First-principles data

Crystal; Symmetry; Case; Theory; Remark; Result; expt.
In3 Pt1 Sn2 Sr3; #189; -; DFT-PBEsol; -; volume 26.9 Å³/atom; -
O2 Rb1 Y1; #166; +3.38% [11-20]/[1-100] shear strain; DFT-PBEsol; doubtful; hole mass (harmonic mean over directions) 1.040 m_e; -
Mo2TiPtSe8; P2/m; at 2 GPa; DFT-HSE06; -; calculated band gap 0.00 eV; -
Ge1 O5 Sc2; #15; uniaxial [010] strain of +2%, laterally clamped; rigid-ion Morse (force field); -; "energy relative to the unstrained cell 3.747 meV/atom; uniaxial stress, positive in tension 4.625 GPa"; -
AlGaN2; P3m1; -; MACE-MPA-0+D3(BJ) (machine-learned potential); -; volume 11.0 Å³/atom; -
Co1 Cu1 O4; #65; -; MACE-MPA-0 (machine-learned potential); doubtful: the cell is unstable against strain in DFT; bulk modulus 154 GPa; -
ordered Sc0.75In0.25N; #221; (001) plane strained biaxially by +2%; DFT (LDA); -; calculated band gap 0.31 eV; -
TaAu; P4/mmm; -; HSE12s; -; volume 17.3 Å³/atom; -
Al1 Ni3 U2; #194; uniaxial [11-20] strain of +1.6%; DFT-r2SCAN; -; net magnetic moment 0.56 μB/atom; -
Al1 Fe3 Mg2; #166; -; DFT-PBEsol; -; bulk modulus 103 GPa; -
In4 S2 Se3 Te1; #6; -; PET-OMAD-S+D3(BJ) (machine-learned potential); -; formation energy -0.47 eV/atom; -
alpha-cadmium diphosphide; -; (100) plane strained biaxially by +1%; MVS; -; mean electron effective mass 0.52 m_e; -
Cr1 Ga2 Ti2; #127; -; DFT-PBEsol; -; net magnetic moment 0.23 μB/atom; -
Al2 N2 O1 S1 Zn2; #6; -; DFT-PBEsol; doubtful; static dielectric constant 12.5; -
CaGaAsO; P63mc; -; DFT-PBEsol; -; "hole mass (harmonic mean over directions) 0.210 m_e; shear modulus (Hill average) 37.81 GPa; Young's modulus (Hill average) 95.56 GPa; elastic constant C11 142.2 GPa; elastic constant C12 51.38 GPa"; -
Ca4 O5 S3 Sn2; #6; (001) plane strained biaxially by -0.5%; PBE0-1/3; -; calculated smallest direct gap 3.214 eV; -
ordered Sc0.75Al0.25N; #10; (100) plane strained biaxially by +1.5%; DFT-r2SCAN; -; "lattice constant a 5.382 Å; lattice constant b 3.163 Å; lattice constant c 10.49 Å; density 4.120 g/cm³; mean distance to the nearest neighbour 2.164 Å; shortest distance from N to its first shell of neighbours 2.099 Å"; -
Ni4 W1; #87; -; HSE12s; -; density of states within about 0.2 eV of the Fermi level 0.528 states/eV per atom; -
uranium borocarbide; #63; (001) plane strained biaxially by +2.4%; PET-OMat-S (machine-learned potential); -; lowest optical phonon at the zone centre (negative if imaginary) 114.0 cm⁻¹; -
Cr1 Mn1 P2; #194; -; PET-OMat-S (machine-learned potential); -; "shear modulus (Hill average) 89.76 GPa; Young's modulus (Hill average) 225.5 GPa; elastic constant C11 196.8 GPa; elastic constant C12 87.19 GPa; elastic constant C13 146.2 GPa; elastic constant C33 340.2 GPa"; -
Se8 Sn2 Ta1 Ti1; #12; -; PET-OMat-S (machine-learned potential); -; "shear modulus (Hill average) 17.99 GPa; Young's modulus (Hill average) 44.95 GPa; Poisson's ratio (Hill average) 0.249; longitudinal speed of sound in a polycrystal 3.065 km/s; transverse speed of sound in a polycrystal 1.771 km/s; elastic Debye temperature 196.4 K"; -
C31H16Br2N9; P-1; at 3 GPa; HSE06+D3(BJ); doubtful: the cell isn't fully relaxed; volume 10.2 Å³/atom; C31H16Br2N9 (P-1) at ambient pressure: volume = 12.22 Å³/atom (293 K, diffraction)
Pt1 Rh1 V4; #216; -; MS-B86bl; -; density of states within about 0.2 eV of the Fermi level 0.830 states/eV per atom; -
C2 W1; #166; -; DFT-HSE06; -; "elastic constant C13 271.1 GPa; elastic constant C33 659.4 GPa; elastic constant C44 97.39 GPa; Poisson's ratio (Hill average) 0.311; longitudinal speed of sound in a polycrystal 6.926 km/s; transverse speed of sound in a polycrystal 3.630 km/s"; -
Bi1 Cl6 Cr1; #5; fixed BiCrBr6 cell; LAK; -; mean electron effective mass 2.70 m_e; -
Al7 Cd1 Sr2; #115; -; DFT-r2SCAN; -; calculated band gap 0.00 eV; -
cesium iodate; #160; (0001) plane strained biaxially by -1.6%; DFT-r2SCAN; -; lowest optical phonon at the zone centre (negative if imaginary) 80.64 cm⁻¹; -
Hf1 Ta2 Te6; #12; at 2 GPa; vdW-DF2; -; density of states within about 0.2 eV of the Fermi level 0.564 states/eV per atom; -
Al1 Ca1 Ga1 Ni2; #119; -; DFT-PBEsol; -; volume 16.2 Å³/atom; -
Mg7Li; P-6m2; -; LAK; -; formation energy -0.01 eV/atom; -
Cu2 Se5 Sr2 Zr1; #12; uniaxial [010] strain of +3%, laterally clamped; DFT-r2SCAN; -; calculated band gap 0.30 eV; -
Hg3GeO4; P1; +1.5% biaxial strain in the (100) plane; HSE06+BSE; -; refractive index at 589 nm with excitons 2.730; -